DFT results

At the DFT-PBE level, orthorhombic TlTaO4 (Cmc2_1) ((001) biaxial strain, ε = -0.8%) shows a lattice constant a of 3.724 angstrom, a lattice parameter b of 16.28 angstrom, a cell length c of 5.600 angstrom, a crystallographic density Dx of 8.792 g/cc, an average nearest-neighbor distance of 2.036 angstrom and a minimum first-shell distance around Tl of 2.275 angstrom.
According to GW (G0W0@PBE), trigonal Mg2ZnO3 (P-3m1) has a theoretical smallest direct gap of 5.322 eV.
According to DFT-PBEsol, orthorhombic CoNiGeSi (Pmc2_1) has a density of states within about 0.2 eV of the Fermi energy of 0.367 states/eV per atom.
According to SevenNet-0 (machine-learned potential), orthorhombic Rb2AuCuO4 (Amm2) (remark: without LO-TO splitting) has a maximum zone-center phonon frequency (no LO-TO splitting) of 587 cm^-1.
According to PET-OMAD-S (machine-learned potential), Hf6CN5 (C2/m) (-1.6% uniaxial strain along [100]) has a mean atomic volume of 11.4 Å^3/atom.
At the SevenNet-l3i5 (machine-learned potential) level, tetragonal MnFe3N (P4/mmm) shows a ΔEf of -0.09 eV per atom.
According to MACE-MPA-0 (machine-learned potential), FeSi-type osmium monosilicide (P2_13) ((111) biaxial strain, ε = -2%) has a mean atomic volume of 13.0 Å^3/atom. Experimentally, unstrained OsSi (P213) has a volume of 13.22 Å³/atom (diffraction).
At the PBE+D3(BJ) level, cubic zirconium(IV) selenide (ZrSe2) (Fm-3m) shows a ⟨vF⟩ of 3.219 10⁵ m/s and a relative energy E_rel (reference: P42/nmc structure) of 56.37 meV/atom.
At the DFT-PBE level, orthorhombic KFe6Au4 (Fddd) shows a net magnetization of 1.56 μB per atom.
At the PET-MAD-S 1.6 (machine-learned potential) level, SnSi3C2Ge2 (P3m1) shows a single-crystal elastic constant C44 of 46.44 GPa.
According to r²SCAN+rVV10, Ag3VO4 (C2/c) (-2.25% biaxial strain in the (001) plane) has a hole effective mass mh* harmonically averaged over directions of 1.221 m₀.
At the PET-OMAD-S (machine-learned potential) level, In6PAs5 (P3m1) (+2.4% biaxial strain in the (0001) plane) shows an energy relative to the unstrained structure of 11.12 meV/atom and a mean biaxial stress (tension positive) of 2.529 GPa.
According to LDA (VWN), tetragonal InAgSe (P4/mmm) (at a pressure of 15 GPa) has a density of states within about 0.2 eV of the Fermi energy of 0.346 states/eV per atom and a ⟨vF⟩ of 8.248 10⁵ m/s.
At the DFT-HSE06 level, rhombohedral Ga2ScInO6 (R3) (biaxially strained by -3% in the (0001) plane, cell otherwise fixed) shows a theoretical smallest direct gap of 5.107 eV.
According to HSE06@PBE, a sheet of Bi3SbS6 has a theoretical smallest direct gap of 1.764 eV.
According to DFT-PBE, cubic NiCu (Pm-3m) has a theoretical VBM–CBM gap of 0.00 eV.
At the DFT (LDA) level, hexagonal CuIn2GeO6 (P-6m2) (biaxially strained by +3% in the (11-20) plane, cell otherwise fixed) shows a largest single-site spin moment (m_max) of 0.576 μ_B and a mean biaxial stress (tension positive) of 10.12 GPa.
At the DFT-PBEsol level, monoclinic ordered Mg0.5Cd0.25Zn0.25O (Pm) ((001) biaxial strain, ε = -0.8%) (remark: doubtful) shows a static εr of 8.1.
At the DFT-PBEsol level, tetragonal ordered Ta0.5Nb0.5C (P4/mmm) shows a lattice constant a of 3.148 angstrom, a cell length c of 4.434 angstrom, a crystallographic density Dx of 11.26 g/cc, an average nearest-neighbor distance of 2.217 angstrom, a minimum first-shell distance around C of 2.217 angstrom and a maximum distance from C to its first-shell neighbors of 2.226 angstrom.
At the HSE06@PBE level, monoclinic ordered SnGe1.5Si0.5N4 (Cm) ((001) biaxial strain, ε = +1%) shows a theoretical smallest direct gap of 2.224 eV.
According to GFN1-xTB (tight binding), Si7C (P-43m) (+3.6% shear strain between [110] and [001]) has a density of states within about 0.2 eV of the Fermi energy of 0.152 states/eV per atom, an energy relative to the unstrained structure of 5.094 meV/atom and a shear stress of 2.355 GPa.
According to HSE06@PBE, Zr3Sn3N8 (R3) has a theoretical VBM–CBM gap of 2.12 eV.
At the DFT-PBE level, half-Heusler LuAuSn shows a mean atomic volume of 24.5 Å^3/atom. When it is measured, the volume is 23.58 Å³/atom (diffraction).
According to revPBE+D3(BJ), hexagonal Li3P (P63/mmc) (+3% biaxial strain in the (0001) plane) has a theoretical smallest direct gap of 2.167 eV.
At the rSCAN level, cubic rubidium cadmium tribromide (RbCdBr3) (Pm-3m) shows a ΔEf of -1.50 eV per atom. Experimentally, RbCdBr3 (Pnma) has a formation enthalpy of -727 kJ/mol, or -1.507 eV per atom (by solution calorimetry).
At the DFT-PBE level, cubic ordered CdSe0.75S0.25 (P-43m) (biaxially strained by +1% in the (001) plane, cell otherwise fixed) shows a theoretical VBM–CBM gap of 0.53 eV.
According to LAK, a free-standing 2D crystal of AgInI2 (+1.6% uniaxial strain along the shortest lattice vector, other dimensions fixed) has an E_vac − E_CBM of 3.20 eV.
According to MACE-MPA-0 (machine-learned potential), orthorhombic ordered Ba0.5Sr0.5RuO3 (Imm2) (remark: without LO-TO splitting) has a maximum zone-center phonon frequency (no LO-TO splitting) of 568 cm^-1.
According to RPBE, orthorhombic manganese disulphide (MnS2) (Pnnm) ((001) biaxial strain, ε = +4.5%) has a largest single-site spin moment (m_max) of 1.641 μ_B. Experiment gives unstrained MnS2 (pyrite, Pa-3) an ordered moment of 5 μB (for Mn).
At the DFT (LDA) level, monoclinic cadmium metastannate (CdSnO3) (C2/m) ((001) biaxial strain, ε = +1%) shows a maximum distance from O to its first-shell neighbors of 2.212 angstrom and a (001) out-of-plane strain of -1.339 %.
At the DFT-PBE level, LiAg3O2 (Ibam) shows a me* of 1.23 m₀.
According to SevenNet-l3i5 (machine-learned potential), monoclinic FeCoNi2B4 (Pm) has a G_Hill of 84.51 GPa and a Hill-averaged Young's modulus of 229.0 GPa.